ordered HgSe$_{0.5}$Te$_{0.5}$ (P3m1) by PET-OMat-S (machine-learned potential) => formation energy -0.16 eV per atom
B2 PdCu by r2SCAN (remark: doubtful: it includes the strain energy of another functional's geometry) => formation energy -0.12 eV per atom; vs observed: formation enthalpy -25.3 kJ/mol